DFT results

According to GGA-PBEsol, the (010) surface plane of ordered Hf0.5Ti0.5O2 (space group #18) (10.1 Å thick layer) has a surface energy of 1.30 J/m².
At the PET-MAD-S 1.6 (machine-learned potential) level, Cd3MgZn4S5Se3 (space group #8) shows an energy of formation of -0.96 eV per atom.
According to GGA-PBE, nitrogen incorporated on the oxygen sublattice (site 1 of 8) in ordered Mg0.5Zn0.5O (space group #156) (dopant: N, 4.17%) has a lattice constant a of 3.304 Å, a lattice constant c of 20.77 Å, a mean distance from the doped site to its 4 nearest neighbours of 1.993 Å and a change in volume per atom of 0.102 %.
According to PET-MAD-S 1.6 (machine-learned potential), the (010) surface plane of Ga2AlP2As (space group #8) (5.9 Å thick layer) has a surface energy of 0.90 J/m².
At the GGA-PBEsol level, a neutral tellurium antisite on the selenium site in a sheet of ordered AlTe0.5Se0.5 (36-atom supercell) (remark: doubtful) shows an ionization potential of 5.20 eV.
According to GGA-PBEsol, the (0001) surface plane of lutetium sesquioxide (space group #164) (5.6 Å thick layer) has an electron affinity of 3.00 eV. Experiment gives Lu2O3 (Ia-3) an electron affinity of 2 eV.
According to GGA-PBEsol, a neutral lithium vacancy in trigonal lithium metaniobate (pure-element reservoirs, 40-atom supercell) (remark: doubtful: it includes the strain energy of another functional's geometry) has a defect formation energy of 5.14 eV.
At the MACE-MPA-0 (machine-learned potential) level, lanthanum bismuth aluminum oxide (La3BiAl4O12) (space group #229) shows a highest zone-centre vibration of the computed cell of 687.0 cm⁻¹.
According to r²SCAN, the Ca-Mg-Bi compound CaMg2Bi2 (space group #164) has a lattice constant a of 4.745 Å and a lattice constant c of 7.702 Å. In the lab, it shows a = 4.733, c = 7.678 Å (CaAl2Si2 type, trigonal, 300 K, neutron powder diffraction).
At the GGA-PBE level, the (11-20) surface plane of CdHgAsI (space group #160) (9.2 Å thick layer) shows an electron affinity of 4.13 eV.
At the LDA level, the (11-20) surface plane of HfWCN (space group #156) (4.5 Å thick layer) shows a density of states within about 0.2 eV of the Fermi level of 0.790 states/eV per atom.
At the GGA-PBE level, the (11-20) surface of L11 NiCu (space group R-3m) (7.5 Å film) shows a mean distance to the nearest neighbour of 2.433 Å, a distance between the film's outermost nuclei of 6.241 Å and a shortest distance between two atoms of 2.375 Å.